DFT results

triclinic Ga23GdB8N32 (space group #1) | DFT-r2SCAN | computed band-gap energy: 2.57 eV
Cd16Ge15RuN32 (space group P1) | r²SCANh | computed band-gap energy: 0.58 eV
orthorhombic La4As2Se3 (space group #71) | DFT-HSE06 | computed band-gap energy: 1.09 eV
hexagonal WMgN2 (space group #194) | DFT-HSE06 | computed band-gap energy: 1.56 eV
monoclinic Ga2Cu2Te3Se (space group #5) | DFT-HSE06 | computed band-gap energy: 1.34 eV
rhombohedral Ga2SbSe2 (space group #166) | DFT-HSE06 | computed band-gap energy: 0.29 eV
triclinic BeLa7Ca16Sb8O48 (space group #1) | r²SCANh | computed band-gap energy: 1.52 eV
rhombohedral gallium telluride (GaTe) (space group #160) | DFT-HSE06 | computed band-gap energy: 0.98 eV; vs experiment: GaTe (C2/m): band gap 1.65 eV (room-temperature photoluminescence peak)
triclinic Mg16Sb8N23Cl (space group #1) | r²SCANh | computed band-gap energy: 1.72 eV
monoclinic Ca7Sr2N6 (space group #8) | DFT-HSE06 | computed band-gap energy: 2.22 eV
trigonal Be2RaAs2 (space group #164) | DFT-HSE06 | computed band-gap energy: 0.61 eV
tetragonal Ag3AsSe4 (space group #121) | r²SCANh | computed band-gap energy: 0.68 eV
orthorhombic PdSc2Ge6 (space group #64) | BEEF-vdW | computed band-gap energy: 0.00 eV
Tl2WO6 (space group P2/c) | DFT-HSE06 | computed band-gap energy: 2.49 eV
KSn2I4Br (space group I4/mcm) | DFT-HSE06 | computed band-gap energy: 2.53 eV
rhombohedral AlCdSbTe (space group #160) | HSE06+D3 | computed band-gap energy: 0.00 eV
trigonal Al3GaTe4 (space group #156) | DFT-HSE06 | computed band-gap energy: 1.34 eV
orthorhombic mercuric chromate (HgCrO4) (space group #31) | DFT-HSE06 | computed band-gap energy: 3.46 eV
monoclinic WNb2Ti3O14 (space group #12) | DFT-HSE06 | computed band-gap energy: 2.79 eV
bismuthinite (bismuth sulfide) (space group #62) | an optimally tuned hybrid with spin-orbit coupling | computed band-gap energy: 1.42 eV; vs experiment: band gap 1.3 eV (direct)
monoclinic ErCa3LiO5 (space group #5) | DFT-HSE06 (remark: 4f levels left out) | computed band-gap energy: 5.42 eV
orthorhombic rubidium perrhenate (RbReO4) (space group #62) | DFT-HSE06 | computed band-gap energy: 5.93 eV
orthorhombic beryllium silicon nitride (BeSiN2) (space group #33) | GW (G0W0@r²SCAN) | computed band-gap energy: 7.57 eV
trigonal GaCr3W2 (space group #164) | revTPSS | computed band-gap energy: 0.00 eV